DFT results

When monoclinic Ba3CaP4As4 in Cm is calculated with DFT (PBEsol), the volume per atom is 25.0 Å³/atom. When cubic MgZrIrIn in F-43m (+3% equibiaxial strain in (001)) is calculated with r2SCAN meta-GGA (remark: without LO-TO splitting), the highest optical phonon frequency at Γ is 287 cm-1. We ran HSE06 hybrid DFT on BaIn2O4 in Fd-3m (at 4.5 GPa) and found that its computed smallest valence-to-conduction band gap at the same k-point is 3.438 eV. In experiments on BaIn2O4 (monoclinic, P21/c) at ambient pressure, the band gap is 2.8 eV (powder, diffuse reflectance). When cubic ZrSi in Pm-3m is calculated with WC, the volume per atom is 17.8 Å³/atom. Experimentally, ZrSi (Cmcm) has a volume of 17.49 Å³/atom (diffraction). We ran GAM on Sb3Se2 in R-3m (-2.4% biaxial strain in the (0001) plane) and found that its density of states within about 0.2 eV of the Fermi energy is 0.755 states/eV per atom and its mean in-plane stress (negative in compression) is -1.133 GPa. We ran PET-OMat-S (machine-learned potential) on cubic CoRu7 in Fm-3m and found that its wavenumber of the lowest-lying optical phonon at the Brillouin zone centre (negative if imaginary) is 95.27 cm-1. We ran DFT (PBEsol) on cubic Mg4SnGeO8 in F-43m and found that its ε_∞ (isotropic average) is 3.594, its average κ_L at 300 K is 17.05 W m-1 K-1, its average κ_L at 300 K (isotopically pure) is 17.53 W m-1 K-1, its n_avg (long-wavelength limit, mean over directions) is 1.896 and its n_e − n_o is 0.000. We ran r2SCAN meta-GGA on trigonal CoCu2Ag2 in P3m1 (P = 16 GPa) and found that its volume per atom is 13.8 Å³/atom. When tetragonal AlZrIn6 in P4/mmm (using the MgZrIn6 cell parameters) is calculated with optB88-vdW, the density of states within about 0.2 eV of the Fermi energy is 0.386 states/eV per atom. We ran DFT (PBEsol) on zinc-blende CdSe (-3% equibiaxial strain in (111)) and found that its volume per atom is 27.2 Å³/atom. In experiments on unstrained CdSe (P63mc), the volume is 28.05 Å³/atom (diffraction). When Cu3Sc3SeS5 in P31m (on the lattice of Cu3Al3SeS5) is calculated with rev-vdW-DF2, the computed band gap E_g is 0.28 eV. When monoclinic Sr2Ca2IBr7 in Cm is calculated with r2SCAN meta-GGA, the hole conductivity effective mass (directional harmonic mean) is 1.227 m_e. We ran MS-B86bl on NbVFe2Sb2 in P-4m2 and found that its volume per atom is 16.6 Å³/atom. When rhombohedral TeSe3 in R-3c is calculated with HSE06 hybrid DFT (remark: doubtful), the density of states within about 0.2 eV of the Fermi energy is 0.335 states/eV per atom. When TiMo3CN3 in P3m1 is calculated with DFT (PBEsol), the wavenumber of the lowest-lying optical phonon at the Brillouin zone centre (negative if imaginary) is 138.4 cm-1, the ρ_ph(300 K) in the ab plane is 47.84 μΩ·cm, the phonon-limited resistivity along the c axis at 300 K is 210.6 μΩ·cm, the λ is 0.718 and the conduction-electron mean free path at 300 K is 2.173 nm. We ran AM05 on triclinic CuAuCdGeS3Te in P1 (P = 1 GPa) (remark: doubtful: the gap is so narrow that the bands may be crossed or inverted) and found that its computed smallest valence-to-conduction band gap at the same k-point is 0.089 eV. When monoclinic Sr2HgO2Cl2 in C2/m (+0.5% equibiaxial strain in (001)) is calculated with r2SCAN meta-GGA, the volume per atom is 22.2 Å³/atom. We ran DD-r2SCANH on cubic FrRbTiCl6 in F-43m and found that its computed smallest valence-to-conduction band gap at the same k-point is 5.281 eV. When KClF2 in R-3m is calculated with SevenNet-l3i5 (machine-learned potential), the formation enthalpy is -1.70 eV per atom. We ran LAK on cubic ordered Sr0.75Ca0.25O in Pm-3m (+1% uniaxial deformation along [001], cell otherwise fixed) and found that its computed smallest valence-to-conduction band gap at the same k-point is 3.862 eV. When trigonal Ga2B4As3Sb3 in P3m1 is calculated with DFT (PBEsol), the elastic modulus C33 is 218.9 GPa, the elastic modulus C44 is 57.76 GPa, the Poisson's ratio ν_H in the Hill approximation is 0.209, the empirical-model Hv is 10.16 GPa, the polycrystalline longitudinal elastic wave velocity v_l is 5.645 km/s and the polycrystalline shear wave velocity is 3.424 km/s. When rhombohedral BeHgMg2Se4 in R3m (using the BeHgMg2S4 cell parameters) is calculated with DFT (PBEsol) (remark: doubtful), the ε_∞ (isotropic average) is 6.500 and the n_avg (long-wavelength limit, mean over directions) is 2.550. When rhombohedral Hf3Se5Te in R3 is calculated with rVV10, the computed band gap E_g is 0.29 eV. We ran DFT (PBEsol) on HP-Bi2O3 in P31c (-0.8% biaxial strain in the (10-10) plane) (remark: without LO-TO splitting) and found that its highest optical phonon frequency at Γ is 540 cm-1. We ran r2SCAN meta-GGA on AuPd2Sn in P4/mmm and found that its basal-plane ρλ is 9.346 10⁻¹⁶ Ω m² and its ρ_0λ along c is 9.387 10⁻¹⁶ Ω m². When hexagonal AuIrO2 in P63/mmc is calculated with N12, the electron effective mass m* is 0.61 m_e. We ran MACE-MPA-0 (machine-learned potential) on tetragonal La6InAgZn4 in I4/mmm (remark: without LO-TO splitting) and found that its highest optical phonon frequency at Γ is 113 cm-1. We ran HSE12s on GaMoO4F in P4/nmm and found that its volume per atom is 12.9 Å³/atom. We ran MS2 on tetragonal CaAg2Se2 in I4/mmm and found that its computed smallest valence-to-conduction band gap at the same k-point is 0.980 eV. When hexagonal Pt5Al in P-62m is calculated with PET-OMat-S (machine-learned potential), the G_VRH is 18.96 GPa, the E_VRH is 55.30 GPa, the elastic modulus C11 is 268.4 GPa, the elastic modulus C12 is 240.5 GPa, the elastic modulus C13 is 171.5 GPa and the elastic modulus C33 is 293.1 GPa. We ran DFT (PBEsol) on orthorhombic TaGeSi in F222 and found that its formation enthalpy is -0.39 eV per atom. When rhombohedral P2Te2S in R-3m is calculated with vdW-DF2, the formation enthalpy is 0.17 eV per atom.